formula, space group, case, method, remark, highest phonon wavenumber at q = 0 (without LO–TO splitting) [cm^-1], observed
Pb2Zn2S3Te, No. 156, -, WC, without LO-TO splitting, 304, -
Cd2SeTe, No. 122, -, Stillinger-Weber (force field), without LO-TO splitting, 243, -
Sn3Pt2S8Se2, P3m1, -, HSE06+D3(BJ), without LO-TO splitting, 378, -
alpha-Bi2O3, P21/c, -, PBEsol, without LO-TO splitting, 518, -
Rb2NaZnF6, No. 225, -, PET-MAD-S 1.6 (machine-learned potential), without LO-TO splitting, 457, -
YScCu2Ga2, P-3m1, -, HSEsol, without LO-TO splitting, 247, -
CdZn4SeTe4, No. 160, -, Stillinger-Weber (force field), without LO-TO splitting, 299, -
Ir5Ni, No. 123, -, SevenNet-0 (machine-learned potential), without LO-TO splitting, 164, -
In7P2As3Sb2, No. 160, -, PBEsol, without LO-TO splitting, 303, -
Co2AlSi, No. 225, "biaxially strained by +1.6% in the (110) plane, cell otherwise fixed", HISS, without LO-TO splitting, 370, -
ScInAl2N4, No. 82, -, PBEsol, without LO-TO splitting, 673, -
Ga3BN2P2, No. 115, -, PBEsol, without LO-TO splitting, 710, -
NaBaAs, No. 187, -, PBEsol, without LO-TO splitting, 237, -
hcp Ir, No. 194, ε_biax = +2.4% in the (11-20) plane, PET-OMat-S (machine-learned potential), without LO-TO splitting, 166, -
orthorhombic SiS2, -, -0.5% uniaxial deformation along [100], r2SCAN+D3(BJ), without LO-TO splitting, 626, "unstrained SiS2 (bulk chain structure of edge-sharing tetrahedra, Ibam): highest zone-centre phonon 630 cm⁻¹ (Raman)"
Ge2S3Se, No. 164, -, rVV10, without LO-TO splitting, 341, -
Sc4PSb3, Cmmm, -, MACE-MPA-0 (machine-learned potential), without LO-TO splitting, 255, -
Sn2PbSi, No. 187, -, LDA, without LO-TO splitting, 419, -
Ta2WNbP4, No. 187, -, PBEsol, without LO-TO splitting, 434, -
SnZn4Te2Se3, No. 8, -, r2SCAN, without LO-TO splitting, 221, -
CaInVF6, P312, -0.75% uniaxial strain along [0001], HSE06, without LO-TO splitting, 504, -
Cs2MgPbS4, I-42m, -, HSE06, without LO-TO splitting, 334, -
Zr4InGeN2, No. 187, -, HSE06, without LO-TO splitting, 523, -
ZrIrPtNi, No. 47, -, PBEsol, without LO-TO splitting, 216, -
MgZnPbSnS4, No. 10, -, BEEF-vdW, without LO-TO splitting, 254, -
KAgF2, No. 194, ε_biax = +3% in the (11-20) plane, PBEsol, without LO-TO splitting, 330, -
Ta4NiCo, I422, +0.5% uniaxial strain along [001], r2SCAN, without LO-TO splitting, 331, -
ScOF, No. 216, -, PBEsol, without LO-TO splitting, 470, -
SrCuZn2Ga, No. 44, -, HSE06, without LO-TO splitting, 176, -
BaHOI, No. 186, -, r2SCAN, without LO-TO splitting, 3726, -
PtPdIn, No. 12, -, HSE06, without LO-TO splitting, 187, -
thiogallate-type CdAl2Se4, -, cell parameters taken from MgAl2Se4, HSE06, without LO-TO splitting, 381, -